Calculated properties

Formula & Space group & Case & Method & Mean atomic volume [A^3/atom] & expt. \\
\hline
Ga₂InPSb₂ & I4̄m2 & - & PET-OMat-S (machine-learned potential) & 29 & - \\
Li2Ga2SeTe3 & C2 & - & PBEsol & 28 & - \\
TaNbCuAl3 & R3m & - & PBEsol & 15 & - \\
NaF₂ & C2/m & - & PBEsol+D3 & 13 & - \\
KCoS2 & R3m & - & r²SCAN+rVV10 & 18 & - \\
Hf2Zr2CN3 & Cmmm & - & PBEsol & 12 & - \\
ordered Ga₀.₅Al₀.₅Sb & R3m & at 1 GPa & PBEsol & 28 & - \\
PdIrO₂ & R3̄m & - & vdW-DF-cx & 13 & - \\
AuNa₃O & Pm3̄m & +3% biaxial strain in the (001) plane & PBEsol & 20 & - \\
ordered MgTe₀.₂₅Se₀.₇₅ & P4̄3m & - & LDA & 27 & - \\
Hf3ZrPd8 & Immm & - & r2SCAN & 17 & - \\
ordered In₀.₂₅Al₀.₇₅P₀.₅Sb₀.₂₅As₀.₂₅ & Amm2 & at 6 GPa & r2SCAN & 23 & - \\
15R-ZnS & R3m & - & PET-OMat-S+D3(BJ) (machine-learned potential) & 19 & volume = 19.85 Å³/atom (15-layer polytype, diffraction) \\
Cr3Si-type Nb₃Sb & - & +2.4% biaxial strain in the (110) plane & PBEsol & 18 & unstrained Nb3Sb (Pm-3n): volume = 18.24 Å³/atom (diffraction) \\
HgZn₂BeTe₄ & P4̄2m & - & HSE06 & 29 & - \\
Fe₂Nb & I4/mmm & - & PBEsol & 13 & - \\
PbAg₂GeCl₆ & R3 & - & r2SCAN & 28 & - \\
silver aluminum diselenide & P4̄m2 & +1.2% biaxial strain in the (001) plane & PBEsol+D3(BJ) & 24 & unstrained AgAlSe2 (I-42d): volume = 23.83 Å³/atom (diffraction) \\
InMn₂CuTe₄ & I4̄2m & - & r2SCAN & 31 & - \\
Cs2BaPtO4 & I-4m2 & - & OFR2 & 20 & - \\
AlCuNiZr & F4̄3m & - & SOGGA11 & 15 & - \\
TiCaN₂ & R3̄m & - & r2SCAN & 12 & TiCaN2 (Pmmn): volume = 13.41 Å³/atom (293 K, diffraction) \\
InYO₂S & P4mm & - & PBEsol & 17 & - \\
Ta5W4 & P-3m1 & - & mBEEF & 16 & - \\